Computed values

Compound  Space group  Case  Functional  Remark  Result  lab value
Eu-Ti-Ni compound Eu2TiNi3  P-3  -  PBE+U  -  mean atomic volume 20.6 Å³/atom  -
CrNbS2O10  P4  uniaxial [100] strain of +1%  DFT-PBEsol  -  net magnetization 0.19 μ_B/atom  -
Ge2Cr2O5  P-3m1  -  MS2  -  near-Fermi-level density of states (DOS, window half-width ≈ 0.2 eV) 0.362 states/eV per atom; near-EF spin polarization 56.55 %; max. atomic spin moment ms 2.276 μB  -
tetragonal rutile tin dioxide  -  -  DFT-PBEsol  doubtful  frequency of the lowest Γ-point optical mode (negative values denote imaginary frequencies) 103.0 cm-1; average electronic part of the relative permittivity 4.654; zero-frequency electronic refractive index (directional average) 2.157  electronic permittivity 3.92 (rutile, low temperature), refractive index 1.996 (tetragonal, at 589 nm)
barium ditelluride  I4/mcm  (001)-plane biaxial strain: +1%  DFT-PBEsol  -  harmonic mean of the directional hole effective masses 0.375 m_e; strain energy 1.369 meV/atom; mean in-plane stress (negative in compression) 0.608 GPa  -
strontium lanthanum ruthenium oxide Sr2LaRuO6  R-3  (11-20)-plane biaxial strain: +3%  vdW-DF  -  max. atomic spin moment ms 1.952 μB  -
lithium molybdenum nitride LiMoN2  R3m  -  DFT-PBE  -  length of lattice vector a 2.902 Å; c-axis lattice parameter 16.01 Å; ρ 5.586 g cm⁻³; mean nearest-neighbour distance 2.092 Å; shortest N nearest-neighbour distance 2.071 Å; distance from N to its farthest first-shell neighbor 2.449 Å  a = 2.867, c = 15.801 Å (powder, neutron diffraction)
lead aluminum hafnium oxide PbAl2HfO6  P4/mmm  at a pressure of 4 GPa  DFT (r2SCAN)  -  mean atomic volume 9.9 Å³/atom  -
Si4Ge3C  P-43m  (111)-plane biaxial strain: +1%  DFT-PBE  doubtful  near-Fermi-level density of states (DOS, window half-width ≈ 0.2 eV) 0.051 states/eV per atom  -
hexagonal tantalum diboride  -  (0001)-plane biaxial strain: -0.75%  DFT-PBE  -  near-Fermi-level density of states (DOS, window half-width ≈ 0.2 eV) 0.338 states/eV per atom; mean Fermi velocity ⟨vF⟩ 8.695 10⁵ m/s; strain energy 2.075 meV/atom; mean in-plane stress (negative in compression) -4.392 GPa  -
lutetium indium tantalum oxide LuInTa2O8  P2  (001)-plane biaxial strain: +1.5%  DFT (LDA)  doubtful  harmonic mean of the directional hole effective masses 1.524 m_e  -
TiZrO4  Cmmm  -  DFT (r2SCAN)  -  calculated Eg (direct) 2.593 eV  TiZrO4 (alloy, Pbcn): band gap 3.65 eV (diffuse reflectance at room temperature)
indium aluminum antimonide In2AlSb3  P3m1  -  DFT-PBEsol  -  ρ 5.252 g cm⁻³; mean nearest-neighbour distance 2.742 Å; length of lattice vector a 4.526 Å; c-axis lattice parameter 11.08 Å; average distance from the Sb site to its 4 nearest neighbors 2.772 Å  -
lanthanum tantalate  P-4m2  fixed LuTaO4 cell  HSE06@PBE  -  calculated VBM–CBM gap 3.28 eV  -
MnSiCO  Cm  -  DFT-PBE  -  mean atomic volume 11.3 Å³/atom  -
AgAl7  Pmmm  -  DFT-PBEsol  -  mean atomic volume 16.3 Å³/atom  -